| Compound | Symmetry | System | Method | Remark | Highest Γ-point phonon frequency [cm-1] | measured |
|---|---|---|---|---|---|---|
| intermetallic Au₂Pd₂In | C2/m, no. 12 | - | SevenNet-l3i5 (machine-learned potential) | without LO-TO splitting | 152 | - |
| GaAl4N2Sb3 | I-4m2 | - | DFT (PBEsol) | without LO-TO splitting | 527 | - |
| WAlO₄ (tungsten aluminum oxide) | C2/m, no. 12 | biaxially strained by +1% in the (001) plane | hybrid DFT (HSE06) | without LO-TO splitting | 899 | - |
| Nb₄VCrC₂N₄ | Cm, no. 8 | - | DFT (r2SCAN) | without LO-TO splitting | 684 | - |
| intermetallic ZrMoZn₄ | F-43m, no. 216 | biaxially strained by +0.5% in the (111) plane | PET-OMat-S (machine-learned potential) | without LO-TO splitting | 308 | - |
| NaTaO₃ (sodium tantalum oxide) | R-3, no. 148 | - | DFT (r2SCAN) | without LO-TO splitting | 797 | - |
| ScIn₂AlN₄ (scandium indium aluminum nitride) | Cmmm, no. 65 | at a pressure of 1.5 GPa | DFT (r2SCAN) | without LO-TO splitting | 675 | - |
| Ti₃C₂V | P6₃/mmc, no. 194 | - | HISS | without LO-TO splitting | 725 | - |
| HCl | P6₃mc, no. 186 | - | DFT (LDA) | without LO-TO splitting | 2743 | HCl (Cmc21): highest zone-centre phonon = 2748 cm⁻¹ (77 K, vibrational spectroscopy) |
| SbInSe₃ | P2₁/m, no. 11 | - | DFT (PBEsol) | without LO-TO splitting | 198 | - |
| WC-type ZrS | - | biaxially strained by -1% in the (10-10) plane | DFT (r2SCAN) | without LO-TO splitting | 331 | - |
| Au₂B₂STe₂Se | C2, no. 5 | - | DFT (PBEsol) | without LO-TO splitting | 605 | - |